Calculated properties

## PbSnSSe (R3m), +1% biaxial strain in the (0001) plane
GGA-PBEsol results
volume per atom: 26 A^3/atom

## CuAlAsCl (R3m), -2.4% biaxial strain in the (0001) plane
GGA-PBEsol results
volume per atom: 21 A^3/atom

## VO2 (Imma)
GGA-PBEsol results
total magnetic moment per atom: 0.3 μ_B/atom

## CdTm (Pm3̄m)
PW91 results
total magnetic moment per atom: 0.6 μ_B/atom

## KNbO₃ (potassium niobate) (Pm3̄m), -0.75% (110) biaxial strain
GGA-PBEsol results
theoretical E_gap: 1.5 eV

## Nb₂ZrHfN₄ (Pmm2), +2% (001) biaxial strain
WC results
average DOS within approximately ±0.2 eV of the Fermi level: 0.436 states/eV per atom

## BaSrNbTiO6 (Pmmm)
LAK results
remark: doubtful: it includes the strain energy of another functional's geometry
enthalpy of formation: -3.3 eV/atom

## KSrCO3F (P-6m2), +1.5% uniaxial strain along [0001]
GGA-PBEsol results
electron effective mass m*: 0.61 m_e

## CrNaSe₂ (R3̄m)
GGA-PBE results
theoretical E_gap: 0.8 eV

## WMoS2Te2, sheet, +1% biaxial strain in its plane
GGA-PBEsol results
strain energy E_s: 2.804 meV/atom
mean in-plane stress (σ_xx + σ_yy)/2 (negative in compression): 1.432 N/m

## CePd2P2 (I4/mmm)
PET-OMat-S (machine-learned potential) results
volume per atom: 17 A^3/atom

## Cr₃WO₁₂ (Pm)
rev-vdW-DF2 results
ρ_calc: 4.599 g/cm3
average nearest-neighbor distance: 1.687 Å
unit cell dimension a: 4.041 Å
b-axis length: 3.522 Å
length of lattice vector c: 13.49 Å
β (conventional cell): 90.24 degrees

## Ca5CdO6 (Cm)
MACE-MPA-0 (machine-learned potential) results
remark: without LO-TO splitting
highest optical phonon frequency at Γ: 454 cm^-1

## NbZrN₂ (P4/mmm), -3% uniaxial deformation along [110]
GGA-PBE results
average transverse strain: 0.559 %

## CoFeMn₂ (Immm), +2.4% biaxial strain parallel to (001), zero out-of-plane strain
GGA-PBEsol results
spin polarisation in the vicinity of the Fermi level: 40.55 %
⟨σ_∥⟩ (tension positive): 11.23 GPa

## GaInO₃ (R32), +1.2% (0001) biaxial strain
GGA-PBE results
unit cell dimension a: 5.409 Å
length of lattice vector c: 13.98 Å
ρ_calc: 6.541 g/cm3
average nearest-neighbor distance: 2.069 Å
shortest center-to-vertex distance in the O coordination polyhedron: 2.020 Å
first-shell O bond distance (max.): 2.128 Å

## wurtzite Si₀.₅Ge₀.₅ (P6₃mc)
MS2 results
remark: doubtful: it includes the strain energy of another functional's geometry
E − E(Imm2): 27.65 meV/atom

## Ti3VO8 (P-4m2)
GGA-PBE results
enthalpy of formation: -2.9 eV/atom

## Zr₃SrBa₂O₉ (P3̄m1)
rigid-ion Morse (force field) results
remark: without LO-TO splitting
highest optical phonon frequency at Γ: 929 cm^-1

## Zr₂SrBaO₆ (Fm3̄m), -0.8% (001) biaxial strain
DFT-LDA results
remark: doubtful
hole eff. mass (directional harmonic avg.): 1.188 m_e

## cubic barium zirconate
BLYP results
bulk modulus B_0: 141 GPa

## hcp yttrium (P6₃/mmc), 4.5 GPa
revPBE results
average DOS within approximately ±0.2 eV of the Fermi level: 1.840 states/eV per atom

## Sn₄Pd (Ccce)
MACE-MPA-0 (machine-learned potential) results
volume per atom: 25 A^3/atom
expt.: volume 23.55 Å³/atom (diffraction)

## C54 titanium disilicide (Fddd)
GGA-PBEsol results
average DOS within approximately ±0.2 eV of the Fermi level: 0.373 states/eV per atom

## WSSe (P3m1)
rev-vdW-DF2 results
remark: doubtful: it includes the strain energy of another functional's geometry
enthalpy of formation: -0.8 eV/atom

## IrPt2NiSi4 (Pm), -0.75% biaxial strain in the (100) plane
MACE-MPA-0 (machine-learned potential) results
strain energy E_s: 1.574 meV/atom
⟨σ_∥⟩ (tension positive): -2.362 GPa

## ordered Ge₁.₅Si₁.₅N₄ (P6̄)
GGA-PBEsol results
remark: doubtful
hole eff. mass (directional harmonic avg.): 4.553 m_e

## MgAlCH (P4/mmm)
GGA-PBEsol results
elastic constant C33: 273.3 GPa
elastic constant C44: 75.73 GPa

## LaSn₃ (lanthanum tristannide) (Pm3̄m), at the lattice parameters of LaPb₃
GGA-PBE results
average DOS within approximately ±0.2 eV of the Fermi level: 0.688 states/eV per atom
G_VRH: 17.71 GPa
Hill Young's modulus E_H: 45.32 GPa
elastic constant C11: 51.96 GPa
elastic constant C12: 25.40 GPa
elastic constant C44: 21.48 GPa
expt.: unstrained LaSn3 (Pm-3m): Young's modulus 64 GPa (nanoindentation), C11 70.5 GPa (295 K, inelastic neutron scattering), C12 42 GPa (295 K, inelastic neutron scattering), C44 33.5 GPa (295 K, inelastic neutron scattering)

## SnSTe (P2₁/m), +1% (010) biaxial strain
PBE+D3(BJ) results
average DOS within approximately ±0.2 eV of the Fermi level: 0.240 states/eV per atom
strain energy E_s: 0.880 meV/atom
⟨σ_∥⟩ (tension positive): 0.523 GPa

## InNiZr₂Zn (Cmmm)
GGA-PBE results
average DOS within approximately ±0.2 eV of the Fermi level: 0.601 states/eV per atom

## Cd₅S₂SeTe₂ (I4̄m2), +2.4% uniaxial deformation along [001]
GGA-PBE results
unit cell dimension a: 4.405 Å
length of lattice vector c: 31.83 Å
ρ_calc: 5.165 g/cm3
average nearest-neighbor distance: 2.690 Å
shortest center-to-vertex distance in the Te coordination polyhedron: 2.838 Å
first-shell Te bond distance (max.): 2.840 Å